{"compound": "millerite (NiS)", "space_group": "R3m", "method": "r2SCAN+rVV10", "volume [Å³/atom]": 13.4, "observed": "volume = 13.96 Å³/atom (diffraction)"}